Computed values

DFT (PBEsol) gives Li1 Pb1 Sn1 (P63/mmc, no. 194) a heat of formation of -0.1 eV atom⁻¹.
GFN1-xTB (tight binding) predicts that Si (C2/m, no. 12) (+3.6% [100] uniaxial strain, lateral dimensions fixed) (remark: doubtful) has an electron band mass of 0.41 m_0. In experiments on unstrained Si (phase not stated), the electron mass is 0.19 m_e (lowest value of the anisotropic mass).
DFT (PBEsol) predicts that a nanosheet of S2 Ta1 (under an in-plane biaxial strain of +1.2%) has a lowest zone-centre optic mode frequency (negative when imaginary) of 221.1 1/cm.
SevenNet-0 (machine-learned potential) gives a nanosheet of Br1 Mo1 Te4 (in-plane uniaxial ε = +2%, ⊥ shortest lattice translation, other dimensions kept constant) (remark: without LO-TO splitting) an ω_max(Γ) of 211 1/cm.
DFT (PBEsol) predicts that As6 Re4 S3 (R3m, no. 160) (uniaxial strain ∥ [11-20]: +2%) has an atomic volume of 19 Å^3/atom.
DFT (PBEsol) gives Hf1 O8 Ta2 Ti1 (C222, no. 21) a density ρ of 7.684 g/cm³, an average nearest-neighbor distance of 2.007 Å, a unit-cell parameter a of 5.581 Å, a unit-cell parameter b of 9.918 Å, a lattice parameter c of 5.594 Å and a mean distance between the tantalum site and the 6 closest atoms of 2.006 Å.
DFT (PBE) gives cubic perovskite PbHfO3 (optimized from Pm-3m input geometry) an atomic volume of 14 Å^3/atom. As measured, PbHfO3 (Pbam) has a volume of 14.12 Å³/atom (diffraction).
AM05 gives Co1 Hf1 Ni1 Si2 (Cccm, no. 66) a calculated bandgap of 0.0 eV.